DFT results

compound & symmetry & system & functional & remark & result & lab value \\
\hline
Cd$_3$F$_8$Zn & Cmmm, orthorhombic & - & SevenNet-l3i5 (machine-learned potential) & - & atomic volume 15 Å³ per atom & - \\
NiAgCu & I4mm & at 3 GPa & r2SCAN & - & atomic volume 13 Å³ per atom & - \\
Sr3NBi & Pm-3m & - & HSE06 & - & calculated E$_g$ 0.9 eV & band gap = 0.89 eV (powder, diffuse reflectance) \\
HfTi3Si4 & Pmmm & +4.5% biaxial strain in the (001) plane & vdW-DF2 & - & electronic density of states near the Fermi level (within about 0.2 eV) 0.597 states/eV per atom & - \\
SnGe4 & I-4m2 & +2.25% shear strain between [100] and [001] & SCAN & - & calculated E$_g$ 0.0 eV & - \\
LaO$_3$Y & P3m1, trigonal & (11-20) plane strained biaxially by -1.2% & PBE & - & static dielectric constant 23 & LaO3Y (Pnma): static permittivity = 29 (film, La2O3 and Y2O3 combined 1:1) \\
Hf2Ni2GeSi3 & Pm & - & SevenNet-l3i5 (machine-learned potential) & doubtful: it relaxed to a cell whose proportions differ from the given one's by over 8% & B$_0$ 137 GPa & - \\
S$_6$Sn$_2$Zr & C2/m, monoclinic & - & r2SCAN+D3(BJ) & - & electron band mass 0.78 m_e & - \\
HgSSnTe & P4/mmm, tetragonal & - & PET-OMat-S (machine-learned potential) & - & lowest optical-branch frequency at the BZ center (negative for an imaginary mode) -109.0 cm^-1 & - \\
As$_4$Si$_3$ & P6$_3$/m, hexagonal & - & PBE & - & volumetric mass density 3.563 g/cm^3; ⟨d$_{NN}$⟩ 2.409 angstrom; lattice parameter a 10.23 angstrom; cell parameter along the c axis 3.948 angstrom; mean distance d$_{avg}$ of the 3 nearest atoms from the As site 2.421 angstrom & - \\
orthorhombic NiSi & Pnma, orthorhombic & (100) plane strained biaxially by -1% & PBE & - & d$_{max}$ from Ni to its first coordination shell 2.708 angstrom; out-of-plane strain normal to (100) 0.818 % & - \\
Heusler LiPd2Ge & Fm-3m & - & SevenNet-l3i5 (machine-learned potential) & - & heat of formation -0.6 eV atom⁻¹ & - \\